Computed values

Be$_{2}$SSe (space group #122) (+1.6% [100] uniaxial strain) was studied in AM05, where its calculated electronic band gap equals 2.66 eV. LaCuSi (space group P-6m2) was studied in sX-LDA, where its calculated electronic band gap equals 0.00 eV. Cs$_{2}$CdO$_{2}$ (space group #139) was studied in r²SCAN, where its atomic volume equals 28.6 A^3/atom. Within GGA-PBEsol, CuPt-ordered InAlP2 (space group R3m) is found to have an atomic volume of 22.8 A^3/atom. InAlTe$_{2}$ (space group #140) was studied in r²SCAN (remark: doubtful: it includes the strain energy of another functional's geometry), where its E$_{form}$ equals -0.45 eV atom⁻¹. Within M06-HF, alpha-cristobalite gallium(III) phosphate is found to have a calculated electronic band gap of 14.07 eV. When GaPO4 (P3121) is measured, the band gap is 7.1 eV. Within HSE06, NaIrS$_{2}$ (space group #164) is found to have a CBM effective mass of 0.39 m₀. Within GGA-PBEsol, LaNiZnGa2 (space group I-4m2) is found to have an electronic DOS in a window of about ±0.2 eV centered on the Fermi energy of 0.777 states/eV per atom. Within GGA-PBEsol, HgSnBiSb (space group #24) is found to have an E$_{form}$ of 0.09 eV atom⁻¹. Within PET-OMat-S (machine-learned potential), Ni2AuGa (space group P4/mmm) (-1.2% biaxial strain in the (001) plane) is found to have an E$_{strained}$ − E$_{unstrained}$ of 2.139 meV per atom and a mean biaxial stress (tension positive) of -2.209 GPa. zincblende gallium monoarsenide (space group #216) (applied [001]–[110] shear of +2.25%) was studied in HSE06, where its calculated E$_{g}$ (direct) equals 1.178 eV, its E$_{strained}$ − E$_{unstrained}$ equals 2.159 meV per atom and its stress in shear equals 1.340 GPa. Measurements on unstrained GaAs (zincblende, F-43m) find a band gap of 1.4 eV. Within PET-OMat-S (machine-learned potential), Ge$_{2}$BiAsSe$_{5}$ (space group #8) is found to have a lowest zone-center optical phonon frequency (negative if imaginary) of -65.76 cm-1. Within vdW-DF-C09, AlLaPtAu (space group #160) (remark: doubtful: it includes the strain energy of another functional's geometry) is found to have an E$_{form}$ of -0.87 eV atom⁻¹. CaZn$_{5}$O$_{6}$ (space group #157) was studied in GGA-PBEsol, where its CBM effective mass equals 0.21 m₀. Co2NiGe2 (space group R3m) (at 8 GPa) was studied in HSE12, where its atomic volume equals 11.1 A^3/atom. Within LDA (VWN), W$_{2}$RuAl (space group #65) is found to have an electronic DOS in a window of about ±0.2 eV centered on the Fermi energy of 0.818 states/eV per atom. Mg4SSeTe2 (space group Cm) was studied in SevenNet-0 (machine-learned potential), where its E$_{form}$ equals -1.08 eV atom⁻¹. BaGa$_{2}$Te$_{4}$ (space group #125) was studied in WC, where its calculated E$_{g}$ (direct) equals 0.250 eV. Within r2SCAN+D3(BJ), Sr$_{2}$BaCaMg$_{2}$P$_{2}$As$_{2}$ (space group #8) is found to have an atomic volume of 27.5 A^3/atom. Within r²SCAN, In$_{3}$AlP$_{2}$As$_{2}$ (space group #38) (+1% [001] uniaxial strain) is found to have an E$_{strained}$ − E$_{unstrained}$ of 0.501 meV per atom and a uniaxial tensile stress (negative in compression) of 0.633 GPa. CmCo$_{2}$ (space group #227) was studied in GGA-PBEsol (remark: not the ground state), where its electronic DOS in a window of about ±0.2 eV centered on the Fermi energy equals 1.302 states/eV per atom, its electron spin polarization in an energy window around E$_{F}$ equals -24.72 %, its shear modulus (VRH average) equals 33.16 GPa, its Hill-averaged Young's modulus equals 90.36 GPa, its single-crystal elastic constant C11 equals 154.2 GPa and its single-crystal elastic constant C12 equals 86.89 GPa. KRhSe$_{2}$ (space group #160) (biaxial ε$_{∥}$ = +3%, (0001) plane) was studied in rev-vdW-DF2 (remark: without LO-TO splitting), where its highest optical phonon frequency at Γ equals 219 cm-1. MgGeF$_{6}$ (magnesium hexafluorogermanate) (space group #225) (lattice fixed to that of MgTiF$_{6}$) was studied in SOGGA (remark: without LO-TO splitting), where its highest optical phonon frequency at Γ equals 637 cm-1. Within GGA-PBEsol, FeAg2Cu (space group P4/mmm) is found to have a single-crystal elastic constant C12 of 87.78 GPa, a single-crystal elastic constant C13 of 119.5 GPa, a single-crystal elastic constant C33 of 172.8 GPa, a single-crystal elastic constant C44 of 73.16 GPa, a maximum site-projected spin moment of 2.843 μ_B and a Poisson's ratio (Hill) of 0.347.